First-principles data

HSE06 predicts that Mg2O3Zn (P-3m1) (-1.5% uniaxial strain along [0001], other dimensions held) has a computed band gap E_g of 5.10 eV.
GFN1-xTB (tight binding) gives AlInP2 (P-4m2) a cell volume per atom of 23.8 Å³ per atom.
PBEsol predicts that HfNbO8VW (Pmmm) has a magnetic moment of 0.18 μB/atom.
r²SCAN gives BeNaSb (P6_3/mmc) (-2.4% biaxial strain in the (0001) plane, other dimensions held) a lowest zone-center optical phonon frequency (negative if imaginary) of 52.04 cm-1.
PBEsol predicts that NaNbO3 (Amm2) has a lattice parameter a of 3.910 Å, a unit-cell parameter b of 5.594 Å, a lattice parameter c of 5.652 Å, a crystal density of 4.403 g cm⁻³, a mean nearest-neighbor separation of 2.011 Å and a shortest center-to-vertex distance in the Nb coordination polyhedron of 1.873 Å. As measured, NaNbO3 (orthorhombic, Pbcm) has a density of 4.55 g/cm³.
PBEsol gives B1 yttrium antimonide (at 4.5 GPa) a mean density of states in a window of roughly ±0.2 eV centred on E_F of 0.149 states/eV per atom, a melting temperature T_m of 2244 K and an average v_F of 7.904 10⁵ m/s. As measured, YSb (Fm-3m) at ambient pressure has a melting point of 2583 K (congruent melting).
r²SCAN predicts that Pb3SeTe4Zn2 (C2/m) (-0.8% uniaxial strain along [100]) has an elastic strain energy of 0.074 meV/atom and an axial stress under uniaxial loading (tensile positive) of -0.090 GPa.
r2SCAN+D3(BJ) predicts that Hf3S2Se3Te (P3m1) has an E_f of -1.56 eV/atom.
r²SCAN gives GeO4Si (I-4) (+2.4% biaxial strain in the (110) plane) an elastic strain energy of 3.616 meV/atom and a mean in-plane normal stress in the tension-positive convention of 1.809 GPa.
PET-OMAD-S (machine-learned potential) predicts that copper antimony ditelluride (R3m) has a single-crystal elastic constant C11 of 49.04 GPa, a single-crystal elastic constant C12 of 41.92 GPa, a single-crystal elastic constant C13 of 38.30 GPa, a single-crystal elastic constant C33 of 63.99 GPa and a single-crystal elastic constant C44 of -18.11 GPa.
WC gives Al2Li (Fm-3m) a mean density of states in a window of roughly ±0.2 eV centred on E_F of 0.385 states/eV per atom and an average v_F of 10.92 10⁵ m/s.
PBEsol predicts that GeO4Sn (Cmmm) has a cell volume per atom of 10.8 Å³ per atom.